Calculations on phi-AgIn<sub>2</sub> (uniaxially strained by +1.5% along [001]) with r²SCAN+SOC yield a volume of 22.5 Å³ per atom. In the lab, unstrained AgIn2 (I4/mcm) shows a volume of 22.17 Å³/atom (diffraction).

With SevenNet-0 (machine-learned potential), we obtain for Ti3Co3GeSi2 [P-6] (+3% uniaxial strain along [0001]) a volume of 13.3 Å³ per atom.